Calculated properties

Formula & Symmetry & Case & Method & Remark & Result & experimental value \\
\hline
Nb$_{4}$AsP$_{3}$ & No. 6 & selenium substituting for arsenic (site 2 of 2), 1/4 substitution & PBEsol & - & calculated energy gap between occupied and unoccupied states 0.000 eV & - \\
rhombohedral InGaAl3Sb5 & R3m, no. 160 & tin on the antimony site (site 3 of 5), 1 out of 20 & N12 & - & calculated energy gap between occupied and unoccupied states 0.000 eV & - \\
In3Ga2AlAs6 & Pm & - & LDA & doubtful: the k-points may have missed a band edge, or a crossing of bands & calculated energy gap between occupied and unoccupied states 0.032 eV & - \\
In$_{2}$Ga$_{3}$N$_{5}$ & No. 44 & lead substituting for gallium (site 2 of 2), 1/9 substitution & LDA & - & calculated energy gap between occupied and unoccupied states 0.000 eV; calculated largest spacing between adjacent energy levels near the Fermi level 0.202 eV & In2Ga3N5 (alloy, P63mc): band gap 2.05 eV (film, optical transmission) \\
BaCaAg2As2 & P-3m1 & Pb substituting for Ag, 1 in 8 & r2SCAN & doubtful: the moment doesn't fit the electron count, so bands are partly filled on this k-mesh & calculated energy gap between occupied and unoccupied states 0.000 eV & - \\
MgCd$_{3}$Te$_{4}$ & No. 38 & bismuth substituting for cadmium (site 1 of 2), doped with 16.7% bismuth & B1WC & - & calculated energy gap between occupied and unoccupied states 0.000 eV & - \\
SnGe$_{15}$ & No. 38 & neutral germanium vacancy defect (site 7 of 11), 32-atom supercell & HSE06 & - & calculated energy gap between occupied and unoccupied states 0.000 eV & - \\
Sn$_{7}$Ge$_{9}$ & No. 1 & - & r2SCAN & - & calculated energy gap between occupied and unoccupied states 0.000 eV & - \\
CsCdVCl$_{6}$ & No. 149 & neutral xenon in an interstitial position, 27-atom supercell & B3PW91 & - & calculated energy gap between occupied and unoccupied states 3.071 eV; net spin magnetisation per cell 6 μB; largest on-site spin moment 1.881 μB & - \\
Ga$_{2}$Al$_{3}$P$_{3}$Sb$_{2}$ & No. 44 & neutral antisite gallium on the phosphorus sublattice (next to 4 Al), 30-atom supercell & HSE06 & - & calculated energy gap between occupied and unoccupied states 0.000 eV & - \\
CaSnO$_{3}$ (calcium metastannate) & No. 148 & bismuth substituting for tin, 1/8 substitution & LC-ωPBE & - & calculated energy gap between occupied and unoccupied states 6.015 eV; net spin magnetisation per cell 1 μB; largest on-site spin moment 0.193 μB & - \\
InGa6AsSb6 & P1 & neutral Sb vacancy (site 2 of 6), 42-atom cell & HSE06 & - & calculated energy gap between occupied and unoccupied states 0.000 eV & - \\